- SnSSe (P3m1, trigonal), Br atom occupying a S lattice site (site 1 of 5), 20% Br doping: PBE+D3(BJ) a-axis length 3.785 Å, c 29.82 Å, average of the 3 shortest interatomic distances from the doping site 2.962 Å, atomic volume change ΔΩ/Ω_0 2.876 %
- WMoS₂Se₂ (P3m1, trigonal): PBE+D3(BJ) a-axis length 3.221 Å, c 12.52 Å
- TiHfCN (P4mm), P substituting for N (next to 1 Hf and 5 Ti), 1 in 8: r2SCAN meta-GGA a-axis length 3.177 Å, c 8.996 Å, average of the 6 shortest interatomic distances from the doping site 2.374 Å, atomic volume change ΔΩ/Ω_0 3.031 %
- 15R-silicon carbide, P atom occupying a C lattice site (site 1 of 5), sublattice concentration 1/20: GGA-PBE a-axis length 3.124 Å, c 38.34 Å, average of the 4 shortest interatomic distances from the doping site 2.169 Å, atomic volume change ΔΩ/Ω_0 2.919 %
- Ti₃CN₂ (Immm, orthorhombic): GGA-PBEsol a-axis length 2.992 Å, unit-cell parameter b 4.227 Å, c 8.996 Å, density 5.360 g cm⁻³, mean nearest-neighbor separation 2.110 Å, minimum atomic pair distance r_min 2.107 Å
- ordered ZnTe₀.₇₅S₀.₂₅ (P4̄3m, cubic), Cu atom occupying a Zn lattice site, 25% Cu doping: GGA-PBE a-axis length 5.927 Å, average of the 4 shortest interatomic distances from the doping site 2.531 Å, atomic volume change ΔΩ/Ω_0 -3.741 %
- NASICON-type RbSn₂P₃O₁₂, Pb atom occupying a Sn lattice site (site 2 of 2), sublattice concentration 1/4: GGA-PBEsol a-axis length 8.387 Å, c 24.23 Å, average of the 6 shortest interatomic distances from the doping site 2.159 Å, atomic volume change ΔΩ/Ω_0 1.122 %
- ScGaAl₂N₄ (Pm, monoclinic), Zr atom occupying a Sc lattice site, +3% biaxial strain in the (010) plane ({11-20} of the parent hexagonal lattice), 1 in 4 substituted: GGA-PBEsol a-axis length 5.293 Å, unit-cell parameter b 3.160 Å, c 5.767 Å, average of the 4 shortest interatomic distances from the doping site 2.105 Å, atomic volume change ΔΩ/Ω_0 0.026 %
- ordered ZnS₀.₅Se₀.₅ (P4̄m2, tetragonal), Br atom occupying a S lattice site, sublattice concentration 1/8: GGA-PBE a-axis length 4.003 Å, c 5.640 Å, average of the 4 shortest interatomic distances from the doping site 2.728 Å, atomic volume change ΔΩ/Ω_0 3.574 %
- ordered InP₀.₂₅As₀.₇₅ (Cm, monoclinic): r2SCAN meta-GGA a-axis length 14.84 Å, unit-cell parameter b 8.566 Å, c 7.418 Å, cell angle beta (conventional cell) 109.5 deg
- PdPtCl4, sheet: GGA-PBEsol a-axis length 6.241 Å, unit-cell parameter b 8.399 Å, mean nearest-neighbor separation 2.287 Å, z_max − z_min of the atomic positions 4.982 Å, avg. distance from Cl to its 2 NNs 2.292 Å
- ordered In₀.₅Ga₀.₅Bi (R3m, rhombohedral), Se atom occupying a Bi lattice site (next to 3 Ga and 1 In), 12.5% Se doping: DFT-LDA a-axis length 4.556 Å, c 22.20 Å, average of the 4 shortest interatomic distances from the doping site 2.705 Å, atomic volume change ΔΩ/Ω_0 -1.502 %
- TiCuAl (P3m1, trigonal): GGA-PBE a-axis length 2.775 Å, c 6.743 Å
- SrAg₂Sn₂ (I4/mmm, tetragonal): DFT-LDA a-axis length 4.603 Å, c 11.26 Å, density 7.525 g cm⁻³, mean nearest-neighbor separation 2.876 Å, minimum atomic pair distance r_min 2.710 Å; vs expt.: a = 4.67, c = 11.73 Å (diffraction)
- Li₂CuO₂ (lithium cuprate) (Immm, orthorhombic): GGA-PBEsol a-axis length 2.883 Å, unit-cell parameter b 3.691 Å, c 9.148 Å, density 3.733 g cm⁻³, mean nearest-neighbor separation 1.933 Å, minimum atomic pair distance r_min 1.930 Å; vs expt.: a = 3.661, b = 2.866, c = 9.397 Å (orthorhombic Immm, single crystal, 2 K, single-crystal neutron diffraction, on the paper's own axes), density = 3.68 g/cm³ (single crystal, X-ray diffraction)
- ordered Ge₀.₇₅Si₀.₂₅O₂ (Cmmm, orthorhombic): GGA-PBE a-axis length 6.239 Å, unit-cell parameter b 6.264 Å, c 5.708 Å
- OsSi (osmium monosilicide) (R3, rhombohedral), at a (111) biaxial strain of +1%: GGA-PBEsol a-axis length 6.774 Å, c 8.186 Å
- CsCl-type SiCo (Pm-3m), Ag substituting for Co, 1 in 16: GGA-PBE a-axis length 2.815 Å, average of the 8 shortest interatomic distances from the doping site 2.557 Å, atomic volume change ΔΩ/Ω_0 3.190 %
- In₂NP (Pmn2₁, orthorhombic): GGA-PBEsol a-axis length 3.821 Å, unit-cell parameter b 7.787 Å, c 5.332 Å, density 5.748 g cm⁻³, mean nearest-neighbor separation 2.254 Å, minimum atomic pair distance r_min 2.169 Å
- ordered W₀.₅Mo₀.₅Si₂, slab cut parallel to the (100) plane, ~8 Å thick ({001} of the parent tetragonal lattice): GGA-PBE a-axis length 3.224 Å, unit-cell parameter b 6.447 Å, mean nearest-neighbor separation 2.553 Å, z_max − z_min of the atomic positions 6.360 Å
- Na₅C₃N₆ (Im3̄m, cubic), O atom occupying a C lattice site, sublattice concentration 1/6: GGA-PBE a-axis length 7.291 Å, average of the 2 shortest interatomic distances from the doping site 1.265 Å, atomic volume change ΔΩ/Ω_0 0.564 %
- ordered W₀.₂₅Mo₀.₇₅N (P3̄m1, trigonal): GGA-PBE a-axis length 2.858 Å, c 11.47 Å
- Mg₆AgIn (P4/mmm, tetragonal), Mn atom occupying a Mg lattice site (next to 4 In and 8 Mg), sublattice concentration 1/24: GGA-PBE a-axis length 4.384 Å, c 8.826 Å, average of the 12 shortest interatomic distances from the doping site 3.087 Å, atomic volume change ΔΩ/Ω_0 -1.693 %
- AlPO4 (P21): GGA-PBE a-axis length 5.081 Å, unit-cell parameter b 8.501 Å, c 5.160 Å, density 2.088 g cm⁻³, mean nearest-neighbor separation 1.579 Å, cell angle beta (conventional cell) 119.5 deg; vs expt.: AlPO4 (rhombohedral): density = 2.56 g/cm³ (298 K)